Q: What does PBE+D3(BJ) give for Ga2SeS in No. 187?
A: The Hill-averaged shear modulus GH is 19.90 GPa, the Hill Young's modulus EH is 49.56 GPa, the elastic stiffness constant C11 is 100.8 GPa, the elastic stiffness constant C12 is 25.77 GPa and the elastic stiffness constant C13 is 9.82 GPa.

Task: estimate the PBE+D3(BJ) result for tin(IV) fluoride in No. 139 (remark: doubtful).
Answer: cell length c 8.159 Å
In experiments on SnF4 (I4/mmm), a = 4.048, c = 7.93 Å (SnF4 type).

Q: What does HSE06@PBE give for WMo3S8 in No. 8 (-2% axial strain in the [010] direction)?
A: The calculated energy gap is 1.31 eV.

Q: What does MACE-MPA-0 (machine-learned potential) give for MgZnTe2 in No. 160 (-1% axial strain in the [11-20] direction)?
A: The E_strained − E_unstrained is 0.461 meV/atom and the σ_uniaxial (tensile > 0) is -0.461 GPa.

Q: What does PBE give for Pb2HfTiO6 in No. 25 ((001) plane strained biaxially by +1.6%, remaining dimensions unchanged)?
A: The lowest q = 0 optical phonon frequency ν_opt (minus sign if imaginary) is -107.4 cm^-1, the ε∞ (isotropic average) is 6.200 and the n∞ (orientational average) is 2.490.

Task: estimate the r2SCAN result for theta-TaN in P-6m2.
Answer: D(E) averaged from about 0.2 eV below to about 0.2 eV above EF 0.029 states/eV per atom

Q: What does PBE give for Ni3Cu3Sn2 in No. 166 (external pressure of 7.5 GPa)?
A: The relative volume change is -4.750 %.

Q: What does PBE+U give for EuTmMnC2 in Pnma?
A: The atomic volume is 16.3 A^3/atom.

Q: What does PBEsol give for Sr2ScNbO6 in P4/mmm?
A: The ΔHf is -3.16 eV per atom.

Task: estimate the PBEsol result for lanthanum scandate in No. 10.
Answer: calculated lowest direct band-gap energy E_dir 3.063 eV
As measured, LaScO3 (Pnma) has a band gap of 6.0 eV (onset of optical conductivity).

Task: estimate the PBE result for Ba2TiZrO6 in P4/mmm (at 6 GPa).
Answer: calculated lowest direct band-gap energy E_dir 2.101 eV

Q: What does PBE give for matlockite-type SrFCl in No. 129 (biaxial ε∥ = -1.2%, (001) plane)?
A: The effective mass of electrons is 0.46 m₀.

Task: estimate the r2SCAN result for Cd6SSe5 in No. 146.
Answer: ΔHf -0.77 eV per atom

Q: What does SCAN give for iridium oxide in No. 136?
A: The D(E) averaged from about 0.2 eV below to about 0.2 eV above EF is 0.490 states/eV per atom.

Q: What does rVV10 give for Ti2CS2 in No. 139 (strained +1.12% in shear between [110] and [001])?
A: The D(E) averaged from about 0.2 eV below to about 0.2 eV above EF is 0.355 states/eV per atom, the E_strained − E_unstrained is 0.087 meV/atom and the shearing stress is 0.138 GPa.

Q: What does PBE give for Ta2FeNiS2 in Pm?
A: The mass density is 10.03 g/cm^3, the average nearest-neighbour interatomic distance is 2.338 Å, the a is 4.962 Å, the b lattice parameter is 3.537 Å, the cell length c is 5.103 Å and the lattice angle β of the conventional cell is 91.39 °.

Task: estimate the PBE result for A15 trivanadium silicide.
Answer: D(E) averaged from about 0.2 eV below to about 0.2 eV above EF 1.532 states/eV per atom

Q: What does PBE+D4 give for beta-InSe in P63/mmc (at 1.5 GPa)?
A: The calculated energy gap is 0.43 eV.
When InSe (P63/mmc) at ambient pressure is measured, the band gap is 1.34 eV (12 K, photoluminescence).

Task: estimate the PBEsol result for SnSi2Ge3 in No. 119.
Answer: a 4.044 Å, cell length c 17.20 Å, mass density 4.637 g/cm^3, average nearest-neighbour interatomic distance 2.450 Å, d_min(Ge–first shell) 2.420 Å and longest Ge–X distance (X = first-shell neighbor) 2.591 Å

Task: estimate the PBEsol result for RbPb2PBr2 in No. 187 (biaxial ε∥ = -1%, (0001) plane).
Answer: E_strained − E_unstrained 1.081 meV/atom and average in-plane stress (σxx + σyy)/2 (tensile > 0) -0.516 GPa

Task: estimate the PBEsol result for Sc2ZnSiO6 in No. 14 (strained +1.5% in shear between [100] and [010]).
Answer: average nearest-neighbour interatomic distance 1.870 Å, d_min(O–first shell) 1.766 Å and longest O–X distance (X = first-shell neighbor) 1.820 Å

Task: estimate the LDA result for an isolated sheet of WMoSe4.
Answer: E_vac − E_CBM 3.80 eV

Task: estimate the LDA result for Ti2TaMoSi4 in No. 25 (biaxial ε∥ = -1.5%, (001) plane).
Answer: D(E) averaged from about 0.2 eV below to about 0.2 eV above EF 0.476 states/eV per atom

Q: What does r2SCAN+D3(BJ) give for LiCuS in F-43m (at 4 GPa)?
A: The static dielectric constant κ is 9.2.

Task: estimate the PBE result for TiSi2O6 in No. 5 (biaxial ε∥ = +1%, (100) plane).
Answer: hole effective mass (harmonic mean over directions) 2.801 m₀, E_strained − E_unstrained 0.473 meV/atom and average in-plane stress (σxx + σyy)/2 (tensile > 0) 0.535 GPa

Task: estimate the SevenNet-0 (machine-learned potential) result for La2BiAlO6 in No. 123.
Answer: lowest q = 0 optical phonon frequency ν_opt (minus sign if imaginary) -276.4 cm^-1

Q: What does rev-vdW-DF2 give for Sn3SeO6 in No. 2 (biaxial ε∥ = -0.8%, (001) plane) (remark: doubtful)?
A: The hole effective mass (harmonic mean over directions) is 2.330 m₀.

Task: estimate the vdW-DF2 result for In5Cl9 in No. 167 (external pressure of 6 GPa).
Answer: hole effective mass (harmonic mean over directions) 1.386 m₀

Task: estimate the HSE06@PBE result for HgNI in P21/c (at 4 GPa).
Answer: calculated energy gap 0.58 eV

Q: What does PBE give for La4Y2O9 in C2/m?
A: The atomic volume is 15.7 A^3/atom.

Task: estimate the rigid-ion Morse (force field) result for ZrTi3O8 in No. 21 (ε = +2% along [001], all other strain components zero).
Answer: E_strained − E_unstrained 4.993 meV/atom and σ_uniaxial (tensile > 0) 6.429 GPa

Task: estimate the PBE result for ScPb2TaO6 in No. 25 (+1% axial strain in the [001] direction).
Answer: atomic volume 14.3 A^3/atom